Calculated properties

According to HSE, a Bi_Se center in Cd₃Se₂Te (Imm2) (1 in every 10 substituted) (remark: doubtful: it includes the strain energy of another functional's geometry) has a substitution energy of 2.9 eV.
At the GGA-PBEsol level, the (100) surface of Sn2SiGe2 (C2/m) (9.4 Å film) shows a work function of 4.2 eV.
At the GGA-PBEsol level, a neutral Va_Sb center (site 1 of 3) in In₅PAsSb₃ (Imm2) (pure-element reservoirs, 30-atom supercell) shows a formation energy of 2.0 eV.
At the LDA level, a neutral Ta vacancy (site 2 of 2) in PtSnTa2Se8 (P3m1) (36-atom cell) shows a density of states within about 0.4 eV of the Fermi level of 0.347 states/eV per atom.
According to r²SCAN, a neutral Va_O center in CsO₄Br (I4₁/amd) (pure-element reservoirs, 24-atom supercell) has a formation energy of -0.5 eV.
According to HISS, FePt₅Zn₄(110) (P4/mmm) (7.9 Å thin film) has a density of states within about 0.2 eV of the Fermi level of 0.216 states/eV per atom, a spin polarisation near the Fermi level of -6.96 % and a largest spin moment on one atom of 3.582 μB.
According to BEEF-vdW, a S_P center in Y₆SbP₂Se₃ (P1̄) (1 in every 6 substituted) (remark: doubtful: it includes the strain energy of another functional's geometry) has a substitution energy of -0.5 eV.
At the HSE level, Ga₅P₂Sb₃ (Imm2) shows a calculated band gap of 0.8 eV. Measurements on GaP0.40Sb0.60 (alloy, zinc blende, F-43m) find a band gap of 1.04 eV (film, 300 K, spectroscopic ellipsometry).